Simulation summary

Formula  Space group  Case  Theory  Theoretical band gap [eV]  expt.
Sr2HfNiO6  Fm-3m, cubic  -  LDA  0.5  -
MnCrW<sub>2</sub>  No. 225  -  SOGGA11  0.0  -
TaNb<sub>2</sub>SiGe<sub>5</sub>  No. 5  (001) biaxial strain, ε = +2.4%  PBEsol+DMFT  0.0  -
Cu3Ag  Pmmn  on the lattice of Cu3In  HSE06  0.0  -
MoHf<sub>4</sub>Si<sub>3</sub>  No. 140  -  PBEsol  0.0  -
Bi<sub>2</sub>NiRuHf<sub>2</sub>  No. 122  -  HSE06  0.6  -
Ga<sub>2</sub>Cu<sub>3</sub>Pd<sub>3</sub>  No. 47  -  r2SCAN+SOC  0.0  -
In<sub>2</sub>Au  No. 140  -  HSE12s  0.0  In2Au (Fm-3m): band gap 0 eV (a metal, no gap)
In<sub>2</sub>Te<sub>3</sub>  No. 156  -  vdW-DF-C09  0.0  In2Te3 (α, F-43m): band gap 1.2 eV (0 K)
Hf3IrPdIn3  P-6  -  HSE03  0.0  -
ordered Si<sub>0.5</sub>Sn<sub>0.5</sub>  No. 194  -  SCAN  0.0  -
Ca2PdH4  I4/mmm  -  HSE06  0.7  -
Li<sub>3</sub>Ag<sub>2</sub>Au<sub>4</sub>  No. 12  -  HSE06  0.0  -
hematophanite (Fe<sub>3</sub>Pb<sub>4</sub>O<sub>8</sub>Cl)  -  -  PBEsol  0.0  -
Hg<sub>2</sub>Ag<sub>3</sub>CuSi<sub>2</sub>S<sub>8</sub>  No. 1  pressure: 0.5 GPa  BEEF-vdW  0.6  -
ZnBeSeTe  No. 46  -  HISS  2.7  -
ZnTa<sub>2</sub>C  No. 166  -  r2SCAN  0.0  -
CaPdO3  P63mc  on the lattice of CaNiO3  GW (G0W0 from r2SCAN)  2.9  -
ScSi<sub>2</sub>  No. 63  [010], [100] shear strain component = +3%  vdW-DF2  0.0  -
ilmenite CdSnO3  R-3  -  B1WC  2.5  band gap 3.07 eV (ilmenite)
C<sub>6</sub>H<sub>13</sub>ClN<sub>2</sub>  No. 36  pressure: 1 GPa  DD-RSH-CAM  8.4  -
ordered Ni<sub>3</sub>Te<sub>0.5</sub>Se<sub>3.5</sub>  No. 8  in the unit cell of Pd<sub>6</sub>TeSe<sub>7</sub>  rVV10  0.0  -
GaZn<sub>2</sub>Ca<sub>3</sub>  No. 164  under biaxial strain of +1% in the (10-10) plane, other dimensions fixed  PBEsol  0.0  -
brookite (TiO<sub>2</sub>)  -  -  B3LYP  4.1  band gap 3.0 eV (brookite)